DFT results

Within r2SCAN, TaNO (space group C2/m) (under biaxial strain of +1.6% in the (001) plane, other dimensions fixed) is found to have an elastic strain energy of 11.47 meV atom⁻¹ and a mean in-plane stress σ∥ (positive = tensile) of 8.585 GPa.

monoclinic InGaO3 (space group C2/m) (+0.8% biaxial strain in the (001) plane) was studied in PET-OMat-S (machine-learned potential), where its mean atomic volume equals 13.0 Å³ per atom. Experimentally, unstrained InGaO3 (P63/mmc) has a volume of 11.42 Å³/atom (diffraction).

ZrTaNb4N6 (space group P3m1) (at 10 GPa) was studied in PW91, where its density of states within about 0.4 eV of the Fermi energy equals 0.430 states/eV per atom.

HfTaVC₃ (space group C2/c) was studied in optB88-vdW, where its mean atomic volume equals 11.0 Å³ per atom.

Within optB88-vdW, SiSn (space group P63mc) (+0.5% biaxial strain in the (0001) plane) (remark: without LO-TO splitting) is found to have a highest Γ-point phonon frequency of 336 cm-1.

Within PBE+D3(BJ), B2 CuZn is found to have a density of states within about 0.2 eV of the Fermi energy of 0.244 states/eV per atom and an average band velocity magnitude at EF of 13.52 10⁵ m/s.

Cd₂SeTe (space group R3m) (+3% (0001) biaxial strain) was studied in PBEsol, where its (0001) out-of-plane strain equals -2.532 %.

Within LDA, TiSSe (space group P-3m1) is found to have a density of states within about 0.2 eV of the Fermi energy of 0.289 states/eV per atom.